Computed values

When the Ti4IrCu (110) surface [P4/mmm, #123] (6.4 Å slab) is calculated with LDA (remark: doubtful: it includes the strain energy of another functional's geometry), the surface energy is 2.53 J/m2.

When the K2Cd3SnP4 (010) surface [Cm, #8] (8.6 Å slab) is calculated with BEEF-vdW, the E_vac − E_CBM is 3.87 eV.

We ran PET-OMat-S (machine-learned potential) on a neutral In vacancy in In2GaAl3Sb6 [Pmm2] (48-atom cell, from the pure elements) and found that its formation enthalpy is 1.96 eV.

When a tellurium substitutional on sulfur (site 4 of 4) in TaPt3S4Se4 [P3m1, #156] (substitution level 1/12) is calculated with rVV10, the ΔE_sub is 1.15 eV.

We ran r2SCAN on a neutral indium antisite on the magnesium site (site 4 of 4) in Sr2Mg5In3 [P-4m2, #115] (periodic cell with 30 atoms) and found that its DOS near EF (about ±0.4 eV) is 0.420 states/eV per atom.

We ran PBEsol on the Ga5Ge (010) surface [Cmmm, #65] (17.9 Å slab) and found that its surface energy is 0.68 J/m2.

When the Rb2ZrCl4Br2 (101) surface [I4/m, #87] (11.9 Å slab) is calculated with HSE06, the computed energy gap is 4.58 eV. In experiments on bulk Rb2ZrCl4Br2 (alloy, Fm-3m), the optical gap is 3.78 eV (optical band gap).

We ran r2SCAN+D3(BJ) on the neutral potassium vacancy in KBi2SbO6 [R3, #146] (periodic cell with 40 atoms) and found that its net spin magnetic moment per cell is 1 μB and its max. atomic spin moment ms is 0.137 μB.